r²SCAN predicts that the neutral copper vacancy (site 2 of 2) in AuCu6Ga (space group P-6m2, hexagonal) (24-atom cell, from the pure elements) has an E_form of 0.83 eV.
GGA-PBEsol predicts that substitutional platinum on the cobalt site in ThCr2Si2-type LaCo2Si2 (space group I4/mmm, tetragonal) (1 in 10) has a ΔE_sub of -0.67 eV.
rev-vdW-DF2 gives Ge2SSe (space group Pmc21, orthorhombic) a calculated E_g of 0.91 eV. Experiment gives Ge2SSe (alloy, Pnma) a band gap of 1.38 eV (polarised absorption and photoreflectance).
r²SCAN predicts that the neutral tantalum vacancy in TaMoC2 (space group P-3m1, trigonal) (36-atom cell) has an electronic DOS in a window of about ±0.4 eV centered on the Fermi energy of 0.493 states/eV per atom.
PBEsol+DMFT predicts that CuMnZrS4 (space group Imma, orthorhombic) has a largest local d moment surviving at long times in the paramagnet of 3.918 Bohr magnetons and a max. instantaneous d moment of 4.046 Bohr magnetons.
HSE gives the (010) surface plane of CaHOAt (space group C2/m, monoclinic) (6.2 Å film) a surface energy per unit area of 0.30 J/m2.
mBEEF predicts that the (100) surface plane of ScAlGe (space group Cmcm, orthorhombic) (5.9 Å film) (remark: doubtful) has an electronic DOS in a window of about ±0.2 eV centered on the Fermi energy of 0.518 states/eV per atom.
EAM (force field) predicts that Fe4Pd4Ni5 (space group I4/m, tetragonal) has an elastic stiffness c44 of 79.55 GPa, a Poisson's ratio (Voigt–Reuss–Hill average) of 0.368, a longitudinal sound velocity v_l (polycrystalline) of 4.655 km/s, a transverse elastic wave velocity in the polycrystal of 2.125 km/s and a Debye temperature from elastic wave velocities of 307.0 K.